DFT results

We ran DFT-HSE06 on Ca3PdSn3Bi2 [P-62m] and found that its computed band gap is 0.00 eV.

When LiDyZrS4 [Imma] is calculated with DFT-HSE06 (remark: 4f levels left out), the computed band gap is 2.01 eV.

When orthorhombic praseodymium gallate is calculated with DFT-HSE06 (remark: 4f levels left out), the computed band gap is 5.52 eV.

When tetragonal ZnPt6Sb [P4/mmm, tetragonal] is calculated with DFT-r2SCAN, the computed band gap is 0.00 eV.

We ran r²SCAN+rVV10 on orthorhombic cesium copper tribromide [C2221, orthorhombic] and found that its computed band gap is 0.58 eV. In experiments on it, the band gap is 1.8 eV (orthorhombic, face-sharing octahedral dimers, powder, 300 K, diffuse reflectance UV-Vis).

When trigonal U2ZnBa3O9 [P-3m1, trigonal] is calculated with r²SCAN+U, the computed band gap is 2.60 eV.

When Ta3V2W4 [P-3m1] is calculated with DFT-r2SCAN, the computed band gap is 0.00 eV.

We ran DFT-HSE06 on cubic IrSrNaH6 [F-43m, cubic] and found that its computed band gap is 4.75 eV.

When K3LiPb3O8 [R-3m] is calculated with DFT-HSE06, the computed band gap is 2.35 eV.

When rhombohedral Bi3TmTl4S8 [R-3m, rhombohedral] is calculated with DFT-HSE06 (remark: 4f levels left out), the computed band gap is 1.06 eV.

When rhombohedral Ni3Fe2SbP6O24 [R3, rhombohedral] is calculated with DFT-HSE06, the computed band gap is 0.00 eV.

We ran DFT-r2SCAN on tetragonal CuPd4Ca2As3 [P-4m2, tetragonal] and found that its computed band gap is 0.00 eV.

When orthorhombic HfCoSr4O8 [Cmmm, orthorhombic] is calculated with r²SCAN+U, the computed band gap is 1.76 eV.

When Ba7Bi(BO3)6 [R-3] is calculated with DFT-HSE06, the computed band gap is 0.99 eV.

We ran DFT-HSE06 on tetragonal Nb2Ra3S7 [I4/mmm, tetragonal] and found that its computed band gap is 0.00 eV.

When monoclinic C8H6Br2Cu2N4 [P21/c, monoclinic] is calculated with DFT-HSE06, the computed band gap is 1.68 eV.